First-principles data

Formula & Space group & System & Functional & Result & experiment \\
\hline
Mg$_3$In$_2$N & P$\bar{3}$m1 & - & phonons alone in r2SCAN, at 300 K & mean free path of electrons at 300 K in r2SCAN 10.8 nm & - \\
BaBr$_2$F & C2/m & - & an optimally tuned hybrid (PBE-based) & tuned share of exact exchange at short range 45.7 %; spread of the Wannier function that it's tuned on 4.39 Å² & - \\
ThCoGe3 & I4mm & - & DFT-PBEsol & density 9.52 g/cm³; states at Fermi level 0.32 per eV per atom & - \\
CsThAu$_4$ & P6/mmm & - & DFT-PBEsol & resistivity at 300 K of a square wire 8 nm wide 21.2 μΩ cm & - \\
K$_3$PdC$_2$ & Pmmm & - & DFT-PBEsol & net moment 0.00 μB/atom & - \\
YInS$_2$ & R$\bar{3}$m & - & DFT-r2SCAN & hole mass in the heaviest direction 0.59 mₑ; holes' distance to the next band at their edge 1.59 eV; electrons' least distance to the next band, among the states near their edge 0.15 eV; holes' least distance to the next band, among the states near their edge 1.50 eV & - \\
P2-NaCoO2 & P63/mmc & temperature: 300 & r2SCAN+U & free path beyond which half of the heat is carried at 300 K by the Boltzmann equation in r2SCAN+U 44.7 nm & - \\
NaTaS$_3$ & Pnma & - & DFT-r2SCAN & mean mass of the heavier carrier 0.47 mₑ & - \\
Ba2Pt & Pnma & no spin & DFT-r2SCAN & volume 44.7 Å³/atom & - \\
ThIrSi & P6$_3$/mmc & - & DFT-PBEsol & logarithmic mean energy of the phonons that couple 8.6 meV; London penetration depth without defects 71 nm; coherence length without defects 21 nm; spread of the superconducting gap over the Fermi surface 50 %; product of λ and the phonons' mean square energy 211 meV² & - \\
ZrIrBi & F$\bar{4}$3m & - & r2SCAN+rVV10 & volume 22.1 Å³/atom & - \\
thallium indium disulfide-II & R$\bar{3}$m & - & r2SCAN+rVV10 & lowest optical vibration at Γ 46 cm⁻¹; highest vibration at Γ, with the longitudinal shift 289 cm⁻¹ & - \\
AlGeSe & R$\bar{3}$m & gap: own, wavelength: 589, thickness: 500 & r2SCAN with independent particles and r2SCAN's gap, where absorption reaches 1 per μm & photon energy at which absorption reaches 1 per μm 1.76 eV & - \\
TlF & Pbcm & - & DFT-r2SCAN & mean electron mass 0.49 m_e & - \\
Zn$_2$ScSbO$_6$ & R3 & - & DFT-r2SCAN & largest coupling of a longitudinal thickness vibration 1.7 %; largest longitudinal piezoelectric strain coefficient 3.7 pC/N; largest longitudinal piezoelectric stress coefficient 0.89 C/m²; largest transverse coefficient e31,f of a clamped film 0.99 C/m²; largest longitudinal piezoelectric voltage coefficient 24.2 mV m/N; largest harvesting figure e31,f²/ε 4.2 GPa & - \\
H$_5$IO$_3$ & P2$_1$ & - & r2SCAN+D4 & energy of formation -0.88 eV/atom & - \\
Al$_3$BC$_3$ & P6$_3$cm & - & r2SCAN, an upper bound & depth of the polar well 0.8 meV per atom; barrier to reversing the polarisation 0.8 meV per atom & - \\
Na$_2$CuNbS$_4$ & P$\bar{4}$2m & - & DFT-r2SCAN & density 2.10 g/cm³; cohesive energy 4.12 eV/atom & - \\
BiB$_3$S$_6$ & Cc & - & r2SCAN+rVV10 & net moment 0.00 μB/atom & - \\
MgAl & P4/mmm & - & DFT-r2SCAN & energy of formation 0.01 eV/atom & - \\
BaAsS$_3$ & P2$_1$/c & - & r2SCAN+rVV10 & volume 27.2 Å³/atom & - \\
HfTaTc & Cmcm & - & DFT-r2SCAN & energy of formation -0.40 eV/atom & - \\
Ga$_2$AlN$_3$ & Pmn2$_1$ & - & r2SCAN with spin-orbit coupling & valley splitting of the valence edge in r2SCAN 0.000 meV & - \\
MgAl2S4 & I-4 & - & QSGW with the vertex & band gap by QSGW with the vertex 5.51 eV; least direct gap by QSGW with the vertex 5.53 eV & MgAl2S4 (Pnma): band gap = 4.14 eV (single crystal, 300 K, optical energy gap), optical gap = 4.33 eV (at 13 K, by optical absorption, on a single crystal) \\
ThAu$_2$Pb & Fm$\bar{3}$m & - & isotropic Eliashberg theory in PBEsol & superconducting temperature by isotropic Eliashberg theory 0.1 K & - \\
BaPbSn & P3m1 & - & DFT-r2SCAN & calculated least direct gap 0.20 eV & - \\
tetragonal barium cyanamide & - & - & a calculation of effective masses (r2SCAN on HSE06's structure, without spin-orbit coupling) & mean hole mass 1.04 mₑ; density-of-states mass of the electrons 0.79 mₑ; electron mass in the lightest direction 0.37 mₑ; electron mass in the heaviest direction 1.21 mₑ; electrons' distance to the next band at their edge 2.41 eV; density-of-states mass of the holes 1.44 mₑ & - \\
Cs$_2$SrBeI$_6$ & Cmc2$_1$ & - & DFT-r2SCAN & net moment 0.00 μB/atom & - \\
BiCuHgSe$_3$ & Pc & - & r2SCAN+rVV10 & density 7.87 g/cm³; energy above competing phases 44 meV/atom; cohesive energy 2.85 eV/atom & - \\
TaMoS$_4$ & P3m1 & wavelength: 633, thickness: 10 & DFT-r2SCAN & yellowness b* -13; chroma C* 13; share of sunlight that a flat surface absorbs 63 %; transmittance of daylight through a film 10 nm thick 50 %; width of the hyperbolic range of photon energy 0.52 eV; contrast of the reflectance between polarisations at 633 nm 5 points & - \\
CuTe2I & P1 & - & HSE06+D3 & calculated least direct gap 1.39 eV; density 6.35 g/cm³; energy above competing phases 61 meV/atom & CuTe2I (P21/c): optical gap = 1.2 eV (single crystal, 298 K, spectral reflectance) \\
KSrBi & P4/nmm & - & DFT-HSE06 & calculated least direct gap 1.27 eV; calculated band gap with spin-orbit coupling 0.80 eV & - \\